Simulation summary

rev-vdW-DF2 run on rutile-type manganese difluoride finished: average volume per atom = 13.2 Å^3/atom [observed: volume = 13.10 Å³/atom (diffraction)]